Calculated properties

Cu2GeS3 (space group No. 44)
functional: DFT-HSE06
theoretical minimum direct band gap: 0.65 eV
theoretical band gap with SOC: 0.65 eV
measured: Cu2GeS3 (Cc): band gap = 1.59 eV (exciton photoluminescence), band gap = 1.65 eV (powder, 295 K, quantum-efficiency edge)

CuMg2AlSe4 (space group No. 31), temperature: 300
functional: DFT-r2SCAN
lattice thermal conductivity along the most conductive direction at 300 K (BTE, r2SCAN): 4.99 W m⁻¹ K⁻¹
isotope-pure κph at T = 300 K, averaged over directions (BTE, r2SCAN): 4.53 W m⁻¹ K⁻¹
4-phonon to total scattering rate ratio for heat-carrying modes (phonon BTE, r2SCAN, 300 K): 15.7 %
mean free path above which phonons carry half of the heat at 300 K (Boltzmann transport, r²SCAN): 110.3 nm
a-axis lattice thermal conductivity at 300 K (r2SCAN, phonon BTE): 4.19 W m⁻¹ K⁻¹
b-axis κl at T = 300 K obtained by solving the BTE with the r²SCAN functional: 4.22 W m⁻¹ K⁻¹

Na6Tl3In (space group No. 11)
functional: DFT-r2SCAN
transport spin polarisation Pt (negative for minority spin): 0.00 %
minimum plasma frequency over all directions: 2.05 eV
ωp (maximum over directions): 3.84 eV
ρλ: 29.5 10⁻¹⁶ Ω m²
ρλ along the best axis: 18.2 10⁻¹⁶ Ω m²
ρλ along the worst axis: 52.8 10⁻¹⁶ Ω m²

CrB-type ScSi (101) surface (space group No. 63)
functional: DFT-r2SCAN
specific surface energy: 1.32 J m-2

ordered Ga0.5Al0.5Sb (space group No. 122), temperature: 300
functional: r2SCAN+rVV10
c-axis lattice thermal conductivity at 300 K from the Boltzmann transport equation with r2SCAN: 39.77 W m⁻¹ K⁻¹

Cu2HgSiSe2S2 (space group No. 5)
functional: DFT-r2SCAN
volume: 20.8 Å3/atom

Cd5OS4 (space group No. 119)
functional: phonons at Γ and the response to a field (r2SCAN)
static dielectric constant used in AMSET: 9.9
effective polar-mode energy Epo: 39 meV

Mo2SBr2 (space group Cmcm)
functional: r2SCAN's bands fitted to HSE06's (with spin-orbit coupling)
HSE06+SOC band gap of the bands used: 1.79 eV

Na3Ba2Si2 (space group No. 65)
functional: DFT-r2SCAN
vF (rms): 5.47 10⁵ m/s
ωp,a: 4.28 eV
plasma frequency ωp along b: 1.50 eV
plasma energy along the c direction: 3.46 eV

CaFe2O4 (space group No. 62)
functional: DFT-r2SCAN
crystallographic density Dx: 4.85 g/cm³
signed distance to the hull of all other phases (positive above): 19 meV per atom
cohesive energy (E_coh): 5.39 eV/atom
measured: density = 4.81 g/cm³

Sc2GeS (space group No. 141)
functional: DFT-HSE06
volume: 19.4 Å3/atom

Dy4SnTe3 (space group No. 166)
functional: r2SCAN+rVV10, from the optical spectrum
ωp,intra: 3.74 eV

GaSiO3 (space group No. 1)
functional: DFT-HSE06
formation energy per atom: -2.34 eV/atom

CuCo2SiO5 (space group No. 12)
functional: r2SCAN+U
crystallographic density Dx: 4.61 g/cm³
signed distance to the hull of all other phases (positive above): 26 meV per atom

Au5Si2 (space group No. 63)
functional: DFT-r2SCAN
volume: 17.9 Å3/atom

Gd6NiTe2 (space group No. 189)
functional: DFT-r2SCAN
remark: without scattering by electrons or spins; metallic, and in good metals electrons carry most of the heat; the lattice part leaves out scattering by electrons, so may be too high
a-axis lattice thermal conductivity at 300 K (r2SCAN, phonon BTE): 2.02 W m⁻¹ K⁻¹
b-axis κl at T = 300 K obtained by solving the BTE with the r²SCAN functional: 2.02 W m⁻¹ K⁻¹
c-axis lattice thermal conductivity at 300 K from the Boltzmann transport equation with r2SCAN: 2.88 W m⁻¹ K⁻¹
isotope-pure κph at T = 300 K, averaged over directions (BTE, r2SCAN): 2.34 W m⁻¹ K⁻¹
lattice thermal conductivity along the most conductive direction at 300 K (BTE, r2SCAN): 2.88 W m⁻¹ K⁻¹

SrIn2Bi2 (space group No. 194)
functional: r2SCAN+rVV10
formation energy per atom: -0.48 eV/atom

Mg3Hg2Se5 (space group I-4m2)
functional: r2SCAN+rVV10
compression modulus: 52 GPa

Mn2CoPb3 (space group Cmmm)
functional: DFT-r2SCAN
net magnetic moment μ: 1.55 μ_B/atom

MgAg2 (311) surface (space group No. 63)
functional: DFT-r2SCAN
work function φ: 4.09 eV

Ba3Hf2O7 (space group I4/mmm)
functional: DFT-r2SCAN
crystallographic density Dx: 7.70 g/cm³
signed distance to the hull of all other phases (positive above): -1 meV per atom
cohesive energy (E_coh): 6.75 eV/atom

TbNiIn2 (010) surface (space group No. 63), spin-restricted
functional: r2SCAN+rVV10
specific surface energy: 1.32 J m-2

CsCr(SO4)2 (space group C2/m)
functional: r2SCAN+U
volume: 15.1 Å3/atom

CdAs2 (space group Pna21)
functional: DFT-r2SCAN
crystallographic density Dx: 5.29 g/cm³
signed distance to the hull of all other phases (positive above): 6 meV per atom
cohesive energy (E_coh): 2.41 eV/atom
measured: CdAs2 (tetragonal, I4122): density = 5.88 g/cm³